Computed values

NaFeAs (space group No. 129), -1.2% biaxial strain in the (001) plane by MS2 -> density of states within about 0.2 eV of the Fermi level 0.477 states/eV per atom
Sn3Zr2TiO9 (space group No. 38) by GGA-PBEsol -> volume 13.7 Å³ per atom
Ba2Mn2Sb2O (space group P63/mmc), on the lattice of Ba2Mn2Bi2O by r²SCAN (remark: doubtful: so small a gap may close between the k-points) -> calculated band gap 0.06 eV [expt.: unstrained Ba2Mn2Sb2O (P63/mmc): band gap = 0.61 eV (single crystal, transport gap)]
K2BaMgP2O8 (space group No. 164), -1.5% biaxial strain in the (0001) plane by GGA-PBEsol -> energy relative to the unstrained cell 4.592 meV/atom, mean in-plane stress, positive in tension -3.457 GPa
Fe5Pt2Ni4Ag (space group No. 25) by vdW-DF2 (remark: doubtful: it includes the strain energy of another functional's geometry) -> energy of formation 0.10 eV per atom
SrZn2Ga2 (space group No. 129) by SevenNet-l3i5 (machine-learned potential) -> energy of formation -0.36 eV per atom
SnZrSe4 (space group I-4) by GLLB-SC -> hole mass (harmonic mean over directions) 0.931 m_e
HfTa5C6 (space group No. 164), +1.2% uniaxial strain along [0001] by GGA-PBEsol -> volume 11.2 Å³ per atom
AgNbS3 (space group No. 148), R3 order with 38% unlike pairs by MACE-MPA-0 (machine-learned potential) -> highest zone-centre vibration of the computed cell 393.7 cm⁻¹, energy relative to the R3c order -56.20 meV/atom
YbGeP2 (space group No. 156), at 1 GPa by GGA-PBEsol -> lattice constant a 4.347 Å, lattice constant c 5.568 Å, density 5.606 g/cm³, mean distance to the nearest neighbour 2.492 Å, shortest distance from P to its first shell of neighbours 2.344 Å, longest distance from P to its first shell of neighbours 2.840 Å
WTi3S3Se5 (space group Pm), +2.25% biaxial strain in the (001) plane by PBE+D3(BJ) -> lattice constant a 5.958 Å, lattice constant b 3.411 Å, lattice constant c 11.99 Å, density 5.580 g/cm³, mean distance to the nearest neighbour 2.470 Å, shortest distance from S to its first shell of neighbours 2.398 Å
BaO2 (space group No. 62) by DFT-LDA -> calculated band gap 3.39 eV
TiPtSi (space group No. 216), -0.8% biaxial strain in the (001) plane by r²SCAN -> calculated band gap 1.06 eV
Ba3TiO5 (space group I4/mcm), +0.5% biaxial strain in the (110) plane by GGA-PBE -> volume 18.4 Å³ per atom
Sc2GeSiO7 (space group No. 8), +1.6% biaxial strain in the (001) plane by GGA-PBEsol -> lattice constant a 6.566 Å, lattice constant b 8.742 Å, lattice constant c 4.756 Å, density 3.780 g/cm³, mean distance to the nearest neighbour 1.756 Å, shortest distance from Si to its first shell of neighbours 1.616 Å
NaLaSn2O6 (space group No. 121) by r²SCAN (remark: doubtful) -> hole mass (harmonic mean over directions) 1.716 m_e
alpha-PbO2-type SnO2 (space group Pbcn) by HSE06@PBE -> calculated band gap 3.00 eV [expt.: SnO2 (Pbcn): band gap = 3.74 eV (film, optical transmission)]
CaNdZnTaO6 (space group F-43m) by SevenNet-l3i5 (machine-learned potential) -> volume 12.8 Å³ per atom
LiVF4 (space group No. 109), +2.4% biaxial strain in the (100) plane by SevenNet-l3i5 (machine-learned potential) -> volume 11.9 Å³ per atom
GeSiO4 (space group No. 65), +0.8% uniaxial strain along [100] by PBE+D3 -> volume 8.9 Å³ per atom
LaScNb2O8 (space group No. 5) by r²SCAN (remark: doubtful: it includes the strain energy of another functional's geometry) -> energy of formation -3.32 eV per atom
cubic perovskite SrNbO3 (space group Pm-3m), -0.5% uniaxial strain along [110] by DFT-LDA -> volume 12.7 Å³ per atom [expt.: unstrained SrNbO3 (Pnma): volume = 13.07 Å³/atom (diffraction)]
La2Ni2In (space group No. 127) by MACE-MPA-0 (machine-learned potential) -> volume 22.8 Å³ per atom
β-Ti3Au (space group No. 223) by GGA-PBEsol (remark: doubtful: the average over energy may be far from the value at the Fermi level itself, and can even change the other way) -> density of states within about 0.2 eV of the Fermi level 0.963 states/eV per atom
Al2Se3 (space group No. 164), +2.4% uniaxial strain along [1-100], other dimensions held by HSE06@PBE -> calculated smallest direct gap 1.801 eV [expt.: unstrained Al2Se3 (wurtzite, P63mc): band gap = 3.1 eV (298 K)]
GaAlO3 (space group R-3c) by r²SCAN -> hole mass (harmonic mean over directions) 0.856 m_e
Pb3Si2C3 (space group No. 156) by r²SCAN -> calculated band gap 0.00 eV
WS2, two-dimensional (2D) nanosheet by GGA-PBEsol -> mean in-plane Young's modulus of the sheet 147.1 N/m
RbKBi2O4 (space group No. 5) by HSE06@PBE -> calculated band gap 3.05 eV
Ga2NAs (space group No. 156) by HSEsol -> calculated band gap 0.00 eV
rutile ZnF2 (space group P42/mnm) by GGA-PBE -> calculated band gap 3.78 eV [expt.: band gap = 7.0 eV]
Co2GeSi (space group P21), +2.4% uniaxial strain along [001] by PET-MAD-S 1.6+D3(BJ) (machine-learned potential) -> lowest optical phonon at the zone centre (negative if imaginary) 117.8 cm⁻¹